{"formula": "trigonal W₂MoCrN₄", "sg": "No. 164", "case": "+1.5% uniaxial strain parallel to [112̄0]", "xc": "PBEsol", "remark": "doubtful", "average lateral strain [%]": -0.340}
{"formula": "rock-salt VO", "case": "+3% (110) biaxial strain, out-of-plane dimension fixed", "xc": "PBEsol", "mean nearest-neighbor separation [Å]": 2.127, "shortest V nearest-neighbour distance [Å]": 2.127, "largest V–ligand distance in the first coordination shell [Å]": 2.158}
{"formula": "K2PbSnI6", "sg": "P4/mmm", "xc": "PBE", "formation energy [eV/atom]": -0.98}
{"formula": "tetragonal CoNiAl₂", "sg": "No. 123", "case": "at 4 gigapascals", "xc": "MACE-MPA-0 (machine-learned potential)", "average volume per atom [Å^3/atom]": 11.6}
{"formula": "hexagonal TaWSe₂Te₂", "sg": "No. 187", "case": "-3% uniaxial strain parallel to [11̄00]", "xc": "rev-vdW-DF2", "average lateral strain [%]": 0.662}
{"formula": "monoclinic Pb₃Ge₇", "sg": "No. 8", "xc": "PBE", "average Pb-site bond length (4 nearest neighbors) [Å]": 2.874}
{"formula": "W", "sg": "I4/mmm", "xc": "r2SCAN", "calculated energy gap [eV]": 0.00, "experiment": "W (Im-3m): band gap = 0 eV (a metal, no gap)"}
{"formula": "hexagonal NbB₂", "sg": "No. 191", "case": "with the lattice vectors of VB₂", "xc": "PET-MAD-S 1.6 (machine-learned potential)", "C44 [GPa]": 444.7, "polycrystalline Poisson's ratio ν (Hill average)": 0.248, "aggregate compressional wave velocity V_P [km/s]": 10.95, "transverse wave speed c_T in a polycrystalline solid [km/s]": 6.342, "Debye temperature from elastic constants [K]": 1060}
{"formula": "rhombohedral K₂ReCl₃Br₃", "sg": "No. 160", "case": "shear strain of +3% between the [0001] and [11̄00] directions", "xc": "HSE06@PBE", "net spin moment [μB/atom]": 0.33}
{"formula": "orthorhombic BaCoSO", "sg": "No. 63", "case": "biaxially strained by +1% in the (100) plane", "xc": "PBEsol+U", "net spin moment [μB/atom]": 0.75}
{"formula": "orthorhombic Cr₂SiO₄", "sg": "No. 70", "xc": "PBE", "largest Si–ligand distance in the first coordination shell [Å]": 1.648}
{"formula": "tetragonal SiO₂", "sg": "No. 141", "xc": "PBE0@PBE", "calculated direct gap E_g,dir [eV]": 9.322, "experiment": "SiO2 (P42/mnm): optical gap = 8.75 eV (single crystal, 290 K, optical absorption threshold)"}